Calculated properties

1. orthorhombic LuScO<sub>3</sub> (lutetium scandate) (Ibca, orthorhombic): HSE06 formation energy -3.7 eV/atom
2. Li4Ir3SnC (R3): r²SCAN net magnetic moment 0.0 μB/atom
3. hexagonal ZnBaOSe (P6<sub>3</sub>mc, hexagonal): r²SCAN net magnetic moment 0.0 μB/atom
4. triclinic As<sub>8</sub>S<sub>9</sub>Cl<sub>2</sub> (P1, triclinic): r²SCAN+D4 energy above competing phases 120 meV/atom
5. NaPF6 (R-3): PBE formation energy -2.7 eV/atom
6. orthorhombic CrMnAgO<sub>4</sub> (Imma, orthorhombic): r²SCAN+U density 5.85 g/cm³, energy above competing phases 71 meV/atom
7. Cs2KCoF6 (Fm-3m): r²SCAN+rVV10 volume 17 Å³/atom
8. Cs2PbCu4S4 (C2/m): r²SCAN formation energy -0.7 eV/atom
9. monoclinic RbFeO<sub>5</sub>S (P2<sub>1</sub>, monoclinic): HSE06 largest atomic moment 3.69 μB, magnetisation 0.00 T, lead of parallel spins over the best other order -258 meV per magnetic atom
10. cubic Co<sub>4</sub>CuLiO<sub>8</sub> (F-43m, cubic): r²SCAN volume 9 Å³/atom
11. monoclinic Tc<sub>2</sub>Os<sub>2</sub>Sr<sub>3</sub>O<sub>12</sub> (C2, monoclinic), transition: Curie: r²SCAN linear response, mean field mean-field Curie temperature by linear response 1170 K
12. hexagonal NiLaP (P6<sub>3</sub>/mmc, hexagonal): r²SCAN volume 19 Å³/atom
13. PdPtBr4 (R-3): HSE06+D3 calculated band gap 1.9 eV
14. cubic ReNb (Pm-3m, cubic): r²SCAN formation energy -0.4 eV/atom
15. Ba2CdSb2 (Ibam): HSE06 calculated least direct gap 0.97 eV
16. tetragonal Mn<sub>3</sub>Li<sub>2</sub>Te<sub>4</sub> (I-42m, tetragonal): HSE06 largest atomic moment 4.51 μB, magnetisation 0.22 T, lead of parallel spins over the best other order -146 meV per magnetic atom
17. tetragonal Pd<sub>2</sub>Mn<sub>3</sub>F<sub>10</sub> (P-42<sub>1</sub>m, tetragonal): r²SCAN+U fit to orders magnon bandwidth by the fit to orders 89 meV, Curie-Weiss temperature by the fit to orders -198 K, magnon speed by the fit to orders 5.9 km/s, mean-field Néel temperature by the fit to orders 311 K
18. rhombohedral Zn<sub>3</sub>Li<sub>2</sub>NaP<sub>3</sub> (R3m, rhombohedral), ISPIN = 1: r²SCAN+rVV10 calculated band gap 1.5 eV
19. orthorhombic Li<sub>4</sub>PbO<sub>4</sub> (lithium orthoplumbate) (Cmcm, orthorhombic): r²SCAN net magnetic moment 0.0 μB/atom
20. CoFeO(PO4) (C2/c): a study of an altermagnet's splitting in HSE06 (with r²SCAN's k-mesh correction) (remark: from a coarse k-mesh) mean altermagnetic splitting in HSE06 0.094 eV
21. hexagonal CaBa<sub>2</sub>Li<sub>3</sub> (P6<sub>3</sub>/mmc, hexagonal): r²SCAN formation energy 0.0 eV/atom
22. tetragonal Co<sub>2</sub>VNbSb<sub>2</sub> (I-42d, tetragonal): PBE largest atomic moment 1.73 μB, magnetisation 0.22 T, size of the spin polarisation at Fermi level 100 %, lead of parallel spins over the best other order 48 meV per magnetic atom
23. tetragonal InCdKSb<sub>2</sub> (I-4m2, tetragonal): r²SCAN+rVV10 formation energy -0.3 eV/atom
24. orthorhombic Ni<sub>2</sub>SrP<sub>4</sub> (Fddd, orthorhombic): r²SCAN formation energy -0.7 eV/atom
25. hexagonal NiScSi (P6<sub>3</sub>/mmc, hexagonal): r²SCAN net magnetic moment 0.0 μB/atom
26. rhombohedral Cu<sub>3</sub>K<sub>2</sub>RbP<sub>2</sub> (R-3m, rhombohedral): r²SCAN density 3.65 g/cm³, energy above competing phases -15 meV/atom, cohesive energy 3.03 eV/atom
27. orthorhombic FeO (ferrous oxide) (Immm, orthorhombic): r²SCAN+U+rVV10 formation energy -1.4 eV/atom; vs observed: FeO (Fm-3m): formation enthalpy = -272 kJ/mol
28. tetragonal Bi<sub>2</sub>SeSF<sub>2</sub> (P4/nmm, tetragonal): HSE06+D3 formation energy -1.3 eV/atom
29. vacancy-ordered double perovskite K2PdCl6 (Fm-3m): HSE06 calculated least direct gap 2.18 eV
30. tetragonal Be<sub>2</sub>TiSi<sub>2</sub> (I4/mmm, tetragonal): PBE density 3.19 g/cm³, energy above competing phases 306 meV/atom, cohesive energy 4.41 eV/atom, states at Fermi level 0.44 per eV per atom
31. PdCl2 (Immm): PBE volume 26 Å³/atom; vs observed: PdCl2 (Pnnm): volume = 23.33 Å³/atom (diffraction)
32. Gd6PdGaAl (Immm): r²SCAN density 7.77 g/cm³, cohesive energy 4.24 eV/atom, states at Fermi level 0.784 per eV per atom